Calculated properties

crystal; space group; functional; result; expt.
ZrTe (zirconium monotelluride); I41md; DFT (r2SCAN); volume per atom 24 Å^3/atom; ZrTe (P-6m2): volume = 23.63 Å³/atom (diffraction)
film of 4H SiC (11-20) on SrCu2O2 (100); -; r2SCAN+rVV10; "interface separation energy 2.62 J m⁻²; closest atomic contact across the interface 1.69 Å; interface dipole potential 2.71 eV"; -